Simulation summary

compound	space group	case	experiment	functional	volume [Å³/atom]
V2Sn	I4/mmm, tetragonal	-	-	DFT (r2SCAN)	16
SrAuAs	P-6m2, hexagonal	ε_biax = -1.2% in the (0001) plane	-	hybrid DFT (HSE06)	25
CdPb4Se5	I4/mmm, tetragonal	-	-	DFT-PBEsol	27
Fe3B2	P4/mbm, tetragonal	at a pressure of 6 GPa	-	PET-OMat-S (machine-learned potential)	8
BaCuSO	Pmmm	+1.5% uniaxial strain along [001]	-	DFT (r2SCAN)	20
TaWSe5	C2/c, monoclinic	-	-	DFT (r2SCAN)	25
Sn6Cd2TeSe7	I4/mmm	-	-	DFT-PBEsol	26
Cr2Se3	P-31c	+1% biaxial strain in the (0001) plane	unstrained Cr2Se3 (R-3): volume 19.49 Å³/atom (diffraction)	PET-OMat-S (machine-learned potential)	21